Calculated properties

* AlBP2 (P3m1, No. 156): DFT (PBEsol) volume 15.8 Å³ per atom
* cadmium gallate (R3m, No. 160), +1.5% shear strain between [1-100] and [0001]: HSE06@PBE calculated band gap 2.99 eV [lab value: unstrained CdGa2O4 (Fd-3m): band gap = 3.5 eV (powder, diffuse reflectance)]
* wurtzite gallium nitride, +1.5% biaxial strain in the (0001) plane: DFT (PBEsol) (remark: without LO-TO splitting) top optical phonon 665 cm⁻¹ [lab value: unstrained GaN (P63mc): highest zone-centre phonon = 692 cm⁻¹ (300 K, inelastic x-ray scattering)]
* Mn2Co2N (P4/mmm, No. 123), +2% biaxial strain in the (110) plane, other dimensions held: AM05 density of states within about 0.2 eV of the Fermi level 1.184 states/eV per atom, spin polarisation near the Fermi level -27.84 %, largest spin moment on one atom 2.110 μB